In experiments on CrP (Pnma), the volume is 12.47 Å³/atom (diffraction). GGA-PBEsol gives MnP-type CrP a cell volume per atom of 11.7 Å³/atom.

r2SCAN+U gives Ni$_5$VO$_4$(BO$_3$)$_2$ (Pmc2$_1$) a cell volume per atom of 9.3 Å³/atom.

r²SCAN gives W$_3$Ni$_2$N (P4$_1$32) a cell volume per atom of 12.1 Å³/atom.

r²SCAN gives LaYO$_3$ (R3c) a cell volume per atom of 15.7 Å³/atom.

r²SCAN gives ReAlGe (P4/nmm) a cell volume per atom of 14.3 Å³/atom.

HSE predicts that Ca$_3$CdO$_4$ (Cmmm) has a cell volume per atom of 13.6 Å³/atom.

r²SCAN predicts that Ti2ZnC (P63/mmc) has a cell volume per atom of 13.7 Å³/atom.

r²SCAN gives Lu(SeO3)F (P-1) a cell volume per atom of 15.5 Å³/atom.